First-principles data

Ag2RhSr4, (110) slab, roughly 13 angstroms thick, using the ordered phase's crystallographic axes | BEEF-vdW | calculated band gap E_g 0.00 eV
CeO2 (ceria), (111) slab, thickness ~9 Å, Se replacing the outermost O atoms | r²SCAN | calculated band gap E_g 0.51 eV
MnZn4Zr in No. 216 | HSE | calculated band gap E_g 0.00 eV
AsNi2Se2 in No. 194 | SCAN+rVV10 | calculated band gap E_g 0.00 eV
Ru3Al2B2 in Cmmm, (100) surface, 4.5 Å film | PBEsol+DMFT | calculated band gap E_g 0.00 eV
CsF6Rb2Sc in No. 225 | HSE | calculated band gap E_g 7.69 eV
As2BaNbRh(100) slab in No. 119, 10.2 Å slab | r²SCAN | calculated band gap E_g 0.00 eV
CaRhAsF in P4/nmm | HISS | calculated band gap E_g 0.00 eV
HfTa4Si3 in I4/mcm, (101) surface, 9.0 Å film | HISS | calculated band gap E_g 0.00 eV
Mg2Ir3Sb, (10-10) film, about 8 Å thick (on the ordered crystal's own axes), with Zn for the outermost Mg | HSEsol | calculated band gap E_g 0.00 eV
Pb2Ru in No. 136 | r²SCAN+rVV10+SOC | calculated band gap E_g 0.00 eV
CaAl2O4 (monocalcium aluminate) in No. 11, (010) face, 7.5 Å slab | HSEsol | calculated band gap E_g 5.37 eV
Sc5HfN4, (100) film, about 13 Å thick (on the ordered crystal's own axes), with In for the outermost Sc | DFT-LDA | calculated band gap E_g 0.00 eV
CaIn2Pd(001) slab in No. 63, 11.6 Å slab | HSE03 | calculated band gap E_g 0.00 eV
IrNb3Pt2(101) slab in No. 123, 10.9 Å slab | BLYP | calculated band gap E_g 0.00 eV
FeIr2Ti3 in No. 123 | HSE | calculated band gap E_g 0.00 eV
NbRu5Ta2Ti2(101) slab in No. 123, 12.0 Å slab | MGGAC | calculated band gap E_g 0.00 eV
AgMoPt2 in No. 123 | HSE | calculated band gap E_g 0.00 eV
AtC2Ca2 in No. 15 | r²SCAN+SOC | calculated band gap E_g 0.00 eV
Ba2Lu2O5 in No. 12 | MGGAC | calculated band gap E_g 3.93 eV
ordered In0.2Al0.8N in No. 87 | r²SCAN | calculated band gap E_g 4.19 eV; vs experiment: In0.2Al0.8N (alloy, P63mc): band gap 4.24 eV (film, along c, 300 K, spectroscopic ellipsometry)
Mo2S3Te3W in No. 8, 2D sheet, 1L | HISS | calculated band gap E_g 1.64 eV
AsNb6PS12 in No. 6 | HSE | calculated band gap E_g 0.00 eV
SnS (tin monosulfide) in No. 36, 2D sheet, 2-layer slab | r²SCAN+rVV10 | calculated band gap E_g 1.62 eV; vs experiment: SnS (orthorhombic monolayer, Pnma): optical gap 1.4 eV (monolayer, UV-visible absorption)